DFT results

monoclinic bismuth niobate (C2/c, no. 15) | PET-MAD-S 1.6 (machine-learned potential) | bulk modulus: 118 GPa
1T-tantalum diselenide (P-3m1, no. 164), +1.6% uniaxial deformation along [11-20] | BEEF-vdW (remark: without LO-TO splitting) | highest optical phonon frequency at Γ: 254 cm-1
orthorhombic AlBiGaP (Pmm2, no. 25) | AM05 | calculated energy band gap: 0.0 eV
CsRbK2CuAs2 (R3m) | TPSS | calculated energy band gap: 0.0 eV
monoclinic Al2Li2Se3Te (C2, no. 5) | DD-r2SCANH | calculated energy band gap: 4.2 eV
tetragonal Sc2TiZn (P4/mmm, no. 123) | r2SCAN | ρ_calc: 4.293 g/cm³ | mean distance to the closest neighbouring atom: 2.942 angstrom | lattice parameter a: 3.161 angstrom | length of lattice vector c: 7.863 angstrom | avg. NN distance at the Ti site (12 neighbors): 3.087 angstrom
TiNi2Ga (P4/mmm) | PET-OMat-S (machine-learned potential) | volume: 13 Å3/atom; vs experiment: TiNi2Ga (Fm-3m): volume = 12.71 Å³/atom (diffraction)
zinc-blende BeSe (F-43m), +3% biaxial strain in the (001) plane | LDA | calculated energy band gap: 2.1 eV; vs experiment: unstrained BeSe (F-43m): band gap = 4.2 eV
rhombohedral carbon (R-3m, no. 166) | GFN1-xTB (tight binding) | volume: 9 Å3/atom; vs experiment: C (Fd-3m): volume = 5.67 Å³/atom (303 K, diffraction)
monoclinic GaIn2P2Sb (Cm, no. 8) | HSE06 (remark: doubtful) | orientationally averaged effective hole mass (harmonic average): 0.128 mₑ
tetragonal Ca2La4NOPb2 (I4/mmm, no. 139) | r2SCAN | ρ_calc: 6.996 g/cm³ | mean distance to the closest neighbouring atom: 2.702 angstrom | lattice parameter a: 7.195 angstrom | length of lattice vector c: 9.905 angstrom | avg. NN distance at the Pb site (12 neighbors): 3.566 angstrom
rhombohedral TaW4 (R-3m, no. 166), under biaxial strain of +2% in the (11-20) plane, other dimensions fixed | EAM (force field) | E_strained − E_unstrained: 24.88 meV per atom | average in-plane stress (tensile positive): 11.68 GPa
rhombohedral lanthanum orthoferrite (R-3c, no. 167) | PBEsol (remark: doubtful) | ΔEf: -2.5 eV per atom; vs experiment: LaFeO3 (Pnma): formation enthalpy = -1374 kJ/mol (298 K)
LuHOSe (P21/m) | MACE-MPA-0+D3(BJ) (machine-learned potential) | bulk modulus: 65 GPa
orthorhombic barium thioaluminate (Cccm, no. 66) | r2SCAN | ΔEf: -1.8 eV per atom
tetragonal InRu2Sn (P4/mmm, no. 123) | r2SCAN | ρ_calc: 11.07 g/cm³ | mean distance to the closest neighbouring atom: 2.769 angstrom | lattice parameter a: 4.520 angstrom | length of lattice vector c: 3.199 angstrom | avg. NN distance at the Ru site (12 neighbors): 2.911 angstrom